DFT results

Q: What does DFT-r2SCAN give for NaZn2 (P6/mmm)?
A: The density of states N(E) averaged over approximately EF ± 0.2 eV is 0.337 states/eV per atom and the Fermi velocity averaged over the Fermi surface is 9.510 10⁵ m/s.

Task: estimate the DFT-r2SCAN result for LiMnBi2 (P4/nmm) (remark: not the ground state).
Answer: density of states N(E) averaged over approximately EF ± 0.2 eV 0.604 states/eV per atom, spin polarization ratio near the Fermi energy -28.62 % and largest atomic spin magnetic moment 3.932 μB

Q: What does DFT-r2SCAN give for MnFePt6 (Fm-3m)?
A: The density of states N(E) averaged over approximately EF ± 0.2 eV is 0.683 states/eV per atom, the spin polarization ratio near the Fermi energy is -0.17 %, the VRH shear modulus G is 87.48 GPa, the Hill Young's modulus EH is 233.5 GPa, the C11 is 315.0 GPa and the C12 is 195.1 GPa.

Task: estimate the r2SCAN+rVV10 result for HS (Fm-3m).
Answer: density of states N(E) averaged over approximately EF ± 0.2 eV 0.444 states/eV per atom, Fermi velocity averaged over the Fermi surface 9.076 10⁵ m/s and E − E(P41212) 1335 meV per atom

Task: estimate the DFT-PBE result for BaNi2GeAs (C2/m) (+2% uniaxial strain along [010], other dimensions held).
Answer: density of states N(E) averaged over approximately EF ± 0.2 eV 0.645 states/eV per atom

Task: estimate the DFT (LDA) result for Ti2NbTa2C5 (R3m) (uniaxially strained by -3% along [1-100]).
Answer: density of states N(E) averaged over approximately EF ± 0.2 eV 0.285 states/eV per atom, strain energy 15.69 meV per atom and tension-positive uniaxial stress -16.36 GPa

Task: estimate the DFT (LDA) result for NaCl-type HoP (remark: not the ground state; doubtful: the cells may be in different spin or electronic states, so their differences needn't come from the stated change).
Answer: density of states N(E) averaged over approximately EF ± 0.2 eV 2.950 states/eV per atom, Fermi velocity averaged over the Fermi surface 0.805 10⁵ m/s, spin polarization ratio near the Fermi energy -95.85 % and largest atomic spin magnetic moment 3.926 μB
Experimentally, it has an ordered moment of 8.8 μB (NaCl type, for Ho, low temperature, neutron diffraction).

Q: What does DFT-PBEsol give for NbCuCoAg (Pmmm)?
A: The density of states N(E) averaged over approximately EF ± 0.2 eV is 0.866 states/eV per atom and the Fermi velocity averaged over the Fermi surface is 3.495 10⁵ m/s.

Task: estimate the DFT-PBEsol result for RhTe2 (Pnnm) (uniaxially strained by +1% along [010]) (remark: doubtful: the average over energy may be far from the value at the Fermi level itself, and can even change the other way).
Answer: density of states N(E) averaged over approximately EF ± 0.2 eV 0.737 states/eV per atom

Q: What does revPBE give for RhAl3 (P-6m2)?
A: The density of states N(E) averaged over approximately EF ± 0.2 eV is 0.485 states/eV per atom and the Fermi velocity averaged over the Fermi surface is 5.293 10⁵ m/s.

Q: What does LDA (VWN) give for Ag2In2Sn (Cm)?
A: The density of states N(E) averaged over approximately EF ± 0.2 eV is 0.367 states/eV per atom.

Task: estimate the DFT (LDA) result for MoReS2Se2 (P-6m2) (-0.8% (0001) biaxial strain).
Answer: density of states N(E) averaged over approximately EF ± 0.2 eV 0.341 states/eV per atom

Q: What does PW91 give for Ni2IrCuAl2 (P-4m2)?
A: The density of states N(E) averaged over approximately EF ± 0.2 eV is 0.715 states/eV per atom.

Task: estimate the DFT-PBEsol result for Sr2Mn2O5 (P4/mmm) (AFM stacking of FM (100) layers).
Answer: density of states N(E) averaged over approximately EF ± 0.2 eV 0.123 states/eV per atom, largest atomic spin magnetic moment 2.525 μB and energy relative to the FM-initialized state -79.09 meV per Mn atom
When Sr2Mn2O5 (Pbam) is measured, the ordered moment is 3.44 μB (for Mn, 20 K, neutron powder diffraction).

Task: estimate the DFT-r2SCAN result for NdMn2Si2 (I4/mmm) (-1% uniaxial strain along [001]).
Answer: density of states N(E) averaged over approximately EF ± 0.2 eV 0.629 states/eV per atom, spin polarization ratio near the Fermi energy -31.80 % and largest atomic spin magnetic moment 2.669 μB
Experiment gives unstrained NdMn2Si2 (I4/mmm) an ordered moment of 2.83 μB (for Nd, 1.6 K, neutron diffraction).

Task: estimate the DFT (LDA) result for BiCoO3 (R3c) (+2% biaxial strain in the (0001) plane, other dimensions held) (remark: doubtful: the average over energy may be far from the value at the Fermi level itself, and can even change the other way).
Answer: density of states N(E) averaged over approximately EF ± 0.2 eV 0.368 states/eV per atom

Task: estimate the DFT-PBE result for AuZn2 (I4/mmm) (+2.25% uniaxial strain along [110]).
Answer: density of states N(E) averaged over approximately EF ± 0.2 eV 0.268 states/eV per atom and Fermi velocity averaged over the Fermi surface 11.92 10⁵ m/s

Task: estimate the DFT-PBEsol result for Pt3SSe5 (P3m1) (-1.5% (0001) biaxial strain).
Answer: density of states N(E) averaged over approximately EF ± 0.2 eV 0.227 states/eV per atom

Q: What does DFT-PBE give for TaNb3C2N2 (C2/m)?
A: The density of states N(E) averaged over approximately EF ± 0.2 eV is 0.350 states/eV per atom.

Q: What does DFT-PBE give for NiW (Pmm2)?
A: The density of states N(E) averaged over approximately EF ± 0.2 eV is 0.886 states/eV per atom.

Q: What does DFT-PBE give for TaSi2C2Sn (P3m1)?
A: The density of states N(E) averaged over approximately EF ± 0.2 eV is 0.531 states/eV per atom.

Q: What does WC give for rock salt YS (Fm-3m) (at a pressure of 1.5 GPa)?
A: The density of states N(E) averaged over approximately EF ± 0.2 eV is 0.432 states/eV per atom and the Fermi velocity averaged over the Fermi surface is 9.125 10⁵ m/s.

Task: estimate the PW91 result for WMo2 (P-3m1).
Answer: density of states N(E) averaged over approximately EF ± 0.2 eV 0.556 states/eV per atom

Task: estimate the WC result for HfZrTiN3 (P3m1) (-3% biaxial strain in the (0001) plane).
Answer: density of states N(E) averaged over approximately EF ± 0.2 eV 0.320 states/eV per atom

Task: estimate the DFT-r2SCAN result for CuSnF6 (R-3).
Answer: density of states N(E) averaged over approximately EF ± 0.2 eV 0.498 states/eV per atom, spin polarization ratio near the Fermi energy -100 % and largest atomic spin magnetic moment 0.815 μB

Task: estimate the PBE+D3(BJ) result for AgGaSeTe (P3m1) (in the InGaSeTe lattice).
Answer: density of states N(E) averaged over approximately EF ± 0.2 eV 0.686 states/eV per atom

Q: What does r2SCAN+D3(BJ) give for In4N3Sb (Pmm2) (on the lattice of In4N3As) (remark: doubtful)?
A: The density of states N(E) averaged over approximately EF ± 0.2 eV is 0.127 states/eV per atom.

Task: estimate the DFT-PBEsol result for CrZn3As2Cl2 (Cmm2) (+2.25% shear strain between [010] and [001]).
Answer: density of states N(E) averaged over approximately EF ± 0.2 eV 0.245 states/eV per atom, spin polarization ratio near the Fermi energy 84.18 %, largest atomic spin magnetic moment 3.305 μB, strain energy 0.811 meV per atom and tangential stress 0.584 GPa

Task: estimate the WC result for CoCu2 (Fm-3m).
Answer: density of states N(E) averaged over approximately EF ± 0.2 eV 1.748 states/eV per atom, Fermi velocity averaged over the Fermi surface 1.545 10⁵ m/s, spin polarization ratio near the Fermi energy -77.22 % and largest atomic spin magnetic moment 1.449 μB

Task: estimate the DFT-PBEsol result for ordered ZnTe0.5S0.5 (P4/mmm).
Answer: density of states N(E) averaged over approximately EF ± 0.2 eV 0.291 states/eV per atom and Fermi velocity averaged over the Fermi surface 5.907 10⁵ m/s

Q: What does DFT-PBEsol give for AuAg (R-3m)?
A: The density of states N(E) averaged over approximately EF ± 0.2 eV is 0.293 states/eV per atom and the Fermi velocity averaged over the Fermi surface is 13.07 10⁵ m/s.

Q: What does LDA (VWN) give for CoAuSn8 (C222) (-2% uniaxial strain along [100])?
A: The density of states N(E) averaged over approximately EF ± 0.2 eV is 0.397 states/eV per atom.